Simulation summary

crystal & symmetry & case & functional & remark & result & experiment \\
\hline
Cu2SiSe3 & Imm2 & at 0.5 GPa & optB88-vdW & - & atomic volume 22 Å^3/atom & - \\
MgSnF6 & C2/m & - & DFT-r2SCAN & doubtful & hole effective mass mh* harmonically averaged over directions 3.665 m₀ & - \\
Ti2PtLiIn2 & P-6m2 & - & DFT-PBEsol & - & calculated energy band gap 0.0 eV & - \\
MgCd3Hg2Te6 & P3m1 & - & DFT (LDA) & - & atomic volume 34 Å^3/atom & - \\
BaSrTa2O6 & P4/mmm & +1.2% shear strain between [001] and [110] & vdW-DF2 & - & density of states within about 0.2 eV of the Fermi energy 0.282 states/eV per atom; strain energy 0.388 meV per atom; shear stress 0.726 GPa & - \\
Cu5NiSn2 & I4/mmm & - & DFT-HSE06 & - & calculated energy band gap 0.0 eV & - \\
CaZn2Ga3 & P6/mmm & - & HSE12+SOC & - & atomic volume 19 Å^3/atom & - \\
BeZnPb2P2As2 & P1 & - & PET-OMat-S (machine-learned potential) & - & ΔEf 0.0 eV atom⁻¹ & - \\
RbNa2Sc3Te6 & Cm & - & HSE12 & doubtful & electron effective mass m* 0.64 m₀ & - \\
Mg2La2Ag3AuAl2 & C2 & - & DFT-HSE06 & - & density of states within about 0.2 eV of the Fermi energy 0.612 states/eV per atom & - \\
Zr2S2SeTe & P3m1 & +1% biaxial strain in the (0001) plane & r2SCAN+D3(BJ) & - & atomic volume 26 Å^3/atom & - \\
BaSbO3 & R-3 & - & MGGAC & - & calculated energy band gap 1.4 eV & BaSbO3 (breathing-distorted cubic perovskite, Fm-3m): smallest direct gap = 2.54 eV (powder, 300 K, diffuse reflectance spectroscopy) \\